r2SCAN run on AlIn4N4Sb (R3m) (remark: without LO-TO splitting) finished: ω_max(Γ) = 732 1/cm
HSE06 run on NbO8Si2Y (I-4m2) finished: computed band gap Eg = 4.24 eV
AM05+U run on COV2 (I41/amd) finished: density of states N(E) averaged over approximately EF ± 0.2 eV = 0.842 states/eV per atom
PBEsol run on AsBa2 (I4/mmm), +3% biaxial strain in the (100) plane, other dimensions held finished: min. optical phonon freq. at Γ (imag. as negative) = -31.35 1/cm
r2SCAN run on Cu2MgSr (R3m), on the lattice of SrMgZn2 (remark: doubtful) finished: Drude plasma frequency for light polarized along c = 3.603 eV
AM05 run on CrAl4 (Im-3m) (remark: without LO-TO splitting) finished: ω_max(Γ) = 431 1/cm
r2SCAN run on InN4Sc3 (I4/mmm), -1% uniaxial strain along [001] finished: computed smallest direct gap = 1.099 eV
mBEEF run on Co3GePdSi3 (R3) finished: computed band gap Eg = 0.00 eV
r2SCAN+SOC run on Br3INa4 (Pm-3m) finished: formation enthalpy = -1.80 eV atom⁻¹
r2SCAN run on AlGePt5 (P4/mmm) finished: density of states N(E) averaged over approximately EF ± 0.2 eV = 0.433 states/eV per atom
PBEsol run on ScPt (Cmcm) finished: cell volume per atom = 18.1 Å³ per atom [lab value: ScPt (Pm-3m): volume 17.48 Å³/atom (diffraction)]
PBEsol run on ClIO2PbSrZn (Cm) finished: computed smallest direct gap = 3.159 eV
PBEsol+U run on BaN2Si (I-42d) finished: min. optical phonon freq. at Γ (imag. as negative) = 83.58 1/cm
PBEsol run on YCo (P21/m) finished: cell volume per atom = 19.2 Å³ per atom
HSE06 run on Ge4PdPt3Ti4 (P-43m) finished: formation enthalpy = -0.97 eV atom⁻¹
PBEsol run on Ni2ScZr (P4/mmm) finished: direction-averaged ρλ = 7.340 10⁻¹⁶ Ω m², basal-plane ρλ = 7.439 10⁻¹⁶ Ω m², product of resistivity and electron mean free path along the c direction = 7.149 10⁻¹⁶ Ω m², Hill-averaged Poisson ratio = 0.342, polycrystalline longitudinal sound velocity = 5.191 km/s, aggregate shear-wave velocity VS = 2.546 km/s